compound & space group & system & theory & theoretical band-gap energy [eV] & expt. \\
\hline
KHBr$_{2}$ & R$\bar{3}$m & uniaxial [1$\bar{1}$00] strain of -1.2% & TPSSh & 5.58 & - \\
CdZnAlIn$_{3}$O$_{8}$ & R3m & - & HSE06 & 2.61 & - \\
Ag$_{2}$SiSe$_{3}$ & Imm2 & - & HSE12+SOC & 0.87 & - \\
KAlSiO$_{4}$ & I$\bar{4}$ & under biaxial strain of +3.6% in the (110) plane, other dimensions fixed & HLE17 & 5.81 & - \\
NbVN$_{2}$ & Pmc2$_{1}$ & - & r2SCAN & 0.00 & - \\
SrPbO$_{2}$ & Pmc2$_{1}$ & - & LDA & 1.35 & - \\
CrHfWN$_{3}$ & P3m1 & lattice fixed to that of CrTiWN$_{3}$ & r2SCAN & 0.00 & - \\
MgP4 & P21/c & at 5 GPa & LDA & 0.24 & - \\
Na$_{2}$LiPSe$_{4}$ & I$\bar{4}$ & - & LDA & 1.12 & - \\
RbNaZn$_{2}$As$_{2}$ & P$\bar{3}$m1 & - & evGW0@PBEsol & 1.02 & - \\
LaNi3Cu2 & P6/mmm & - & HISS & 0.00 & band gap 0 eV (Haucke compound, a metal, no gap) \\
Na$_{2}$HfCl$_{4}$Br$_{2}$ & I4/m & - & PBEsol & 3.58 & - \\
Lu$_{2}$HfO$_{5}$ & C2/c & lattice fixed to that of Lu$_{2}$TiO$_{5}$ & r2SCAN & 5.12 & - \\
PbGe$_{9}$Si$_{2}$ & P3m1 & - & GFN1-xTB (tight binding) & 0.00 & - \\
3R-MoSe2 & R3m & - & r2SCAN+rVV10 & 0.96 & MoSe2 (3-layer polytype, R3m): optical gap 1.51 eV (nanostructure, 2 layers, photoluminescence) \\
ilmenite-type LiNbO$_{3}$ & R$\bar{3}$ & (0001)-plane biaxial strain: +1% & DD-RSH-CAM & 6.88 & unstrained LiNbO3 (R3c): optical gap 3.8 eV (single crystal, onset of fundamental absorption, approximate) \\